| compound | symmetry | case | observed | theory | remark | volume per atom [Å³/atom] |
|---|---|---|---|---|---|---|
| Pd$_5$In$_7$ | I4mm | - | - | SG4 | - | 20.0 |
| Zr$_8$Fe$_3$Ni | P422 | - | - | DFT (r2SCAN) | - | 18.6 |
| Y$_4$C$_2$SbAs | P$\bar{6}$m2 | - | - | MS-PBEl | - | 21.4 |
| rock-salt aluminum nitride | - | +0.5% biaxial strain in the (001) plane | unstrained AlN (P63mc): volume 10.43 Å³/atom (diffraction) | PET-OMat-S (machine-learned potential) | - | 8.5 |
| cobalt monoboride | Cmcm | - | CoB (Pnma): volume 7.86 Å³/atom (diffraction) | DFT (r2SCAN) | - | 7.6 |
| Y$_2$ZnNi$_3$ | R$\bar{3}$m | - | - | DFT (r2SCAN) | - | 15.9 |
| SnGe2Si2 | Imm2 | - | - | PET-MAD-S 1.6 (machine-learned potential) | - | 24.0 |
| Sr$_3$PbO$_4$ | Amm2 | +3% biaxial strain in the (100) plane | - | PET-OMat-S (machine-learned potential) | - | 18.7 |
| Sc$_4$SiSe$_3$ | I4/mmm | - | - | DFT (r2SCAN) | - | 20.4 |
| MgScZn$_2$ | Fm$\bar{3}$m | - | - | DFT (PBEsol) | - | 17.1 |
| AlPbO$_3$ | P$\bar{3}$1m | +1% uniaxial strain along [11-20] | - | PET-OMat-S (machine-learned potential) | - | 15.7 |
| ordered Mg$_{0.25}$Zn$_{0.75}$S | P$\bar{4}$3m | -1.5% biaxial strain in the (001) plane | - | DFT (r2SCAN) | - | 20.0 |
| HfCu3S4 | P-43m | - | - | mBEEF | - | 21.8 |
| K$_2$FeGeTe$_4$ | I$\bar{4}$2m | - | - | hybrid DFT (HSE06) | doubtful: the cell isn't fully relaxed | 33.4 |
| Y$_2$Ni$_6$B | Fm$\bar{3}$m | - | - | DFT (r2SCAN) | - | 13.0 |
| K2ThI5Br | Cm | - | - | PET-OMat-S+D3(BJ) (machine-learned potential) | - | 46.1 |
| HfScB$_4$ | P6/mmm | - | - | PET-OMAD-S (machine-learned potential) | - | 9.8 |
| MgCN2 | P63/mmc | - | - | DFT (r2SCAN) | - | 10.8 |
| CaRhO$_6$Br | P312 | - | - | DFT (PBEsol) | - | 12.3 |
| ZrRhP | F$\bar{4}$3m | - | - | DFT (PBEsol) | - | 17.3 |
| barium hafnium sulfide | Cmmm | - | - | DFT (r2SCAN) | - | 25.0 |
| Ag4S3O3 | P1 | at 2.5 GPa | - | hybrid DFT (HSE06) | - | 16.3 |
| cinnabar mercuric telluride | - | - | HgTe (F-43m): volume 33.85 Å³/atom (diffraction) | PET-OMAD-S (machine-learned potential) | - | 29.9 |
| GaZrCN | R3m | - | - | DFT (PBEsol) | - | 12.1 |